First-principles data

Task: estimate the PET-OMat-S (machine-learned potential) result for PdAu2Sn in Fm-3m (remark: without LO-TO splitting).
Answer: highest optical phonon frequency at Γ 121 1/cm

Q: What does LDA give for HfZrO4 in I-4m2?
A: The V/N is 13.6 Å³ per atom.

Q: What does GGA-PBEsol give for trigonal BaSi2 in P-3m1?
A: The lattice parameter a is 4.048 Å, the cell length c is 5.207 Å, the density ρ is 4.348 g/cm³, the mean nearest-neighbour (NN) spacing is 2.702 Å, the d_min(Ba–first shell) is 3.283 Å and the longest Ba–neighbour distance in the first coordination sphere is 3.283 Å.
When it is measured, a = 4.047, c = 5.33 Å (experimental value quoted from Evers) and the density is 4.26 g/cm³ (high-pressure form, EuGe2 type).

Q: What does GGA-PBE give for Y3Ga4N7 in C2/m?
A: The hole eff. mass (directional harmonic avg.) is 0.575 m_0.

Q: What does PET-OMat-S (machine-learned potential) give for PbSiGe2 in P-4m2 ([100] axis strained by +2.4%, remaining dimensions unchanged)?
A: The E(ε) − E(0) is 3.802 meV atom⁻¹ and the uniaxial stress (+ tensile, − compressive) is 1.904 GPa.

Q: What does GGA-PBEsol give for YInF6 in P4/mmm ((110) in-plane biaxial strain of -1.5%)?
A: The V/N is 18.8 Å³ per atom.

Q: What does PET-OMAD-S (machine-learned potential) give for ordered Cd0.75Zn0.25S in P3m1?
A: The formation energy is -0.66 eV/atom.

Task: estimate the PBE+D3(BJ) result for PtTe2 in P-3m1.
Answer: lattice parameter a 4.050 Å, cell length c 5.086 Å, density ρ 10.35 g/cm³ and mean nearest-neighbour (NN) spacing 2.705 Å
In the lab, PtTe2 (P-3m1) shows a = 4.026, c = 5.221 Å (Cd(OH)2 type, 293 K, X-ray powder diffraction) and a density of 9.8 g/cm³ (CdI2 type, single crystal, slightly Pt-deficient, trace S, hydrostatic weighing).

Task: estimate the GGA-PBE result for Y6ScInN8 in P2/m (+0.5% biaxial strain in the (001) plane).
Answer: longest N–neighbour distance in the first coordination sphere 2.464 Å and ε_zz (z normal to the (001) plane) -0.247 %

Task: estimate the r²SCAN result for Zr2Rh in I4/mcm (-2.25% biaxial strain in the (001) plane, other dimensions held).
Answer: wavenumber of the lowest-lying optical phonon at the Brillouin zone centre (negative if imaginary) 97.05 1/cm

Task: estimate the PET-MAD-S 1.6 (machine-learned potential) result for GaAl2Sb3 in Cc.
Answer: ΔE relative to the Imm2 configuration -0.075 meV atom⁻¹

Task: estimate the PET-OMAD-S (machine-learned potential) result for klockmannite CuSe in P63/mmc (at 5 GPa).
Answer: V/N 18.3 Å³ per atom
When CuSe (P63/mmc) at ambient pressure is measured, the volume is 19.31 Å³/atom (diffraction).

Q: What does GGA-PBE give for magnesite (MgCO3) in R-3c?
A: The V/N is 9.7 Å³ per atom.
Experiment gives it a volume of 9.29 Å³/atom (diffraction).

Task: estimate the LDA result for CsRbGe2I6 in Pm.
Answer: hole eff. mass (directional harmonic avg.) 0.621 m_0

Q: What does r²SCAN give for GaAlNAs in R3m (+1.5% biaxial strain in the (0001) plane)?
A: The ε_zz (z normal to the (0001) plane) is -0.709 %.

Task: estimate the PET-OMat-S (machine-learned potential) result for PbGe7 in Pmm2.
Answer: shear modulus (VRH average) 31.54 GPa, E_Hill 78.06 GPa, isotropic Poisson ratio (VRH) 0.238, longitudinal sound speed in the polycrystalline material 4.017 km s⁻¹, polycrystalline transverse sound velocity 2.356 km s⁻¹ and Θ_D (elastic) 262.0 K

Task: estimate the GGA-PBEsol result for CoMnSb in I-4m2 (remark: not the ground state).
Answer: magnetic moment per atom 0.00 μB/atom
Measurements on CoMnSb (Fm-3m superstructure of C1b) find a saturation moment per atom of 1.27 μB (stoichiometric bulk sample).

Task: estimate the GGA-PBEsol result for Th2PtAu3 in P-6m2.
Answer: V/N 21.7 Å³ per atom

Q: What does LDA give for SnReS2Te2 in P3m1?
A: The computed band gap E_g is 0.00 eV.

Q: What does PET-MAD-S 1.6 (machine-learned potential) give for RuCoNi2Si8 in R3m (under 4 GPa pressure)?
A: The V/N is 13.0 Å³ per atom.

Task: estimate the LDA result for GaAl2N3 in Immm.
Answer: wavenumber of the lowest-lying optical phonon at the Brillouin zone centre (negative if imaginary) 195.1 1/cm

Task: estimate the GGA-PBEsol result for HgZnSSe in R3m (remark: doubtful: the gap is so narrow that the bands may be inverted).
Answer: effective mass of electrons 0.03 m_0

Q: What does LDA give for KMnAs in P4/nmm (remark: doubtful: it includes the strain energy of another functional's geometry)?
A: The formation energy is -0.37 eV/atom.

Q: What does SevenNet-0+D3(BJ) (machine-learned potential) give for YAlO3 in Imma (remark: without LO-TO splitting)?
A: The highest optical phonon frequency at Γ is 759 1/cm.

Task: estimate the PBE+D3(BJ) result for ordered SnS1.25Se0.75 in P3m1 ((0001) in-plane biaxial strain of -1.5%) (remark: doubtful: the gap is so narrow that the bands may be inverted).
Answer: hole eff. mass (directional harmonic avg.) 0.552 m_0

Q: What does GGA-PBE give for MoNbAl4 in P2?
A: The lattice parameter a is 4.941 Å, the cell parameter along the b axis is 6.921 Å, the cell length c is 8.535 Å, the density ρ is 5.066 g/cm³, the mean nearest-neighbour (NN) spacing is 2.658 Å and the conventional unit cell angle β is 90.01 deg.

Task: estimate the GGA-PBEsol result for InGa3Al2N6 in P3m1.
Answer: V/N 11.7 Å³ per atom

Q: What does GGA-PBE give for ordered Sn0.25Si0.75C in P3m1 ((0001) in-plane biaxial strain of +2.25%)?
A: The V/N is 12.4 Å³ per atom.

Task: estimate the vdW-DF-cx result for a 2D slab of Ba2SnGeS4.
Answer: hole eff. mass (directional harmonic avg.) 0.314 m_0

Q: What does GGA-PBE give for Fe2Ni in P-3m1 ((0001) in-plane biaxial strain of -2%)?
A: The V/N is 11.2 Å³ per atom.

Q: What does PBE+D3(BJ) give for WMoTe4 in Pmn21 (+0.5% biaxial strain in the (001) plane)?
A: The lattice parameter a is 3.502 Å, the cell parameter along the b axis is 6.327 Å, the cell length c is 13.31 Å, the density ρ is 8.898 g/cm³, the mean nearest-neighbour (NN) spacing is 2.738 Å and the d_min(Mo–first shell) is 2.714 Å.

Task: estimate the r²SCAN result for a 2D slab of ordered MoS0.5Se1.5 (remark: doubtful).
Answer: conduction band minimum below the vacuum level 4.28 eV